DFT results

LiCuGa2Se4 (space group I-42m) / PBEsol / lowest zone-center optical phonon frequency (negative if imaginary) 66.22 cm⁻¹
rubidium lead iodide (space group I4/mcm) / LDA (remark: without LO-TO splitting) / highest-frequency Γ mode without LO–TO splitting 122 cm⁻¹
In5AlP4As2 (space group P3m1), +2.4% biaxial strain in the (0001) plane / evGW0@r²SCAN / calculated minimum direct band gap 1.131 eV
Mg2HfO4 (space group Fd-3m) / r2SCAN / a-axis lattice constant 8.582 Å / D_calc 6.117 g cm⁻³ / mean nearest-neighbor separation 1.995 Å / shortest bond length from O to its first coordination sphere 1.957 Å / first-shell O bond distance (max.) 2.090 Å
Cd3LiRbO4 (space group Cm) / LDA / electron effective mass 0.20 m_e
PdLaSi (space group P63/mmc) / HSE06 / mean density of states in a window of roughly ±0.2 eV centred on E_F 0.544 states/eV per atom
PtZnCa2N (space group P4/mmm) / PBEsol / bulk modulus B_0 82 GPa
B1 cadmium selenide, (001) plane strained biaxially by +2%, remaining dimensions unchanged / HSE06 (remark: doubtful) / calculated bandgap 0.48 eV [expt.: unstrained CdSe (phase not stated): band gap = 1.74 eV (bulk, direct)]
monoclinic zirconium molybdate (space group C2/c), ε = +2% along [100], all other strain components zero / r2SCAN (remark: without LO-TO splitting) / highest-frequency Γ mode without LO–TO splitting 1022 cm⁻¹
MgCs2I2Cl2 (space group I4/mmm) / PET-OMAD-S (machine-learned potential) / Voigt–Reuss–Hill shear modulus 5.41 GPa / Young's modulus (Voigt–Reuss–Hill average) 14.54 GPa / single-crystal elastic constant C11 31.34 GPa / single-crystal elastic constant C12 16.63 GPa / single-crystal elastic constant C13 5.81 GPa / single-crystal elastic constant C33 24.37 GPa
Na4Cs4PoTe3 (space group I4mm) / PBEsol / E_f -0.99 eV per atom
bismuth selenobromide (space group P63mc) / PET-OMAD-S+D3(BJ) (machine-learned potential) / lowest zone-center optical phonon frequency (negative if imaginary) 24.70 cm⁻¹
CsLuS2 (space group P63/mmc) / AM05 / average volume per atom 27.2 Å3/atom
In4PAsSb2 (space group R3m), under an applied pressure of 1 GPa / LDA / average volume per atom 29.4 Å3/atom
cobalt aluminide (space group Pmmn) / PET-OMat-S (machine-learned potential) / average volume per atom 12.3 Å3/atom
Cu2ScLuO2S2 (space group P4mm) / PBEsol / lowest zone-center optical phonon frequency (negative if imaginary) 44.82 cm⁻¹
GaAgGeSeS3 (space group P1) / PBEsol / θ_D from the mean sound velocity 243.0 K
TlHfS2Cl (space group P21/m) / r2SCAN / lowest zone-center optical phonon frequency (negative if imaginary) 26.15 cm⁻¹ / average high-frequency dielectric constant 5.918 / orientationally averaged refractive index in the long-wavelength limit 2.433
Al3MgCa2 (space group R-3m) / AM05 / mean density of states in a window of roughly ±0.2 eV centred on E_F 0.560 states/eV per atom
AgCu3Ba2O4 (space group C2/m), under an applied pressure of 3 GPa / PBEsol / lowest zone-center optical phonon frequency (negative if imaginary) 19.50 cm⁻¹
AuSrP (space group P63/mmc) / r2SCAN (remark: without LO-TO splitting) / highest-frequency Γ mode without LO–TO splitting 207 cm⁻¹
AlAu2Ce (space group Fm-3m) / LDA / maximum local spin moment 0.003 Bohr magnetons
In4NSbPAs (space group Cm) / PBEsol / average volume per atom 25.0 Å3/atom
In2GaB2N5 (space group Cm) / PBEsol / θ_D from the mean sound velocity 574.3 K
ZnCN2 (space group R-3m), -1.6% biaxial strain in the (11-20) plane / PBEsol+U / calculated bandgap 2.19 eV [expt.: unstrained ZnCN2 (I-42d): band gap = 4.32 eV (indirect gap)]
TiWCAs (space group P-6m2) / PET-OMat-S (machine-learned potential) / lowest zone-center optical phonon frequency (negative if imaginary) 76.53 cm⁻¹
Ni2Ta (space group Immm) / r2SCAN / average volume per atom 12.9 Å3/atom [expt.: Ni2Ta (I4/mmm): volume = 13.11 Å³/atom (diffraction)]
Nb2ScLuO8 (space group Cm), in the LuAlNb2O8 lattice / MACE-MPA-0 (machine-learned potential) / lowest zone-center optical phonon frequency (negative if imaginary) 69.30 cm⁻¹
Pd3Pt6ScY2 (space group C2/m) / BEEF-vdW / average volume per atom 17.4 Å3/atom
1T-TaSe2 (space group P-3m1), +1% uniaxial strain along [1-100] / r²SCAN+D3(BJ) (remark: without LO-TO splitting) / highest-frequency Γ mode without LO–TO splitting 267 cm⁻¹
Cd2SeTe (space group R3m), ε = +2% along [0001], all other strain components zero / r2SCAN / strain energy per atom 2.465 meV atom⁻¹ / longitudinal stress in uniaxial tension (+) or compression (−) 1.448 GPa
Mg2NaKGe4O10F2 (space group C2/m) / HSE06 / electron effective mass 0.44 m_e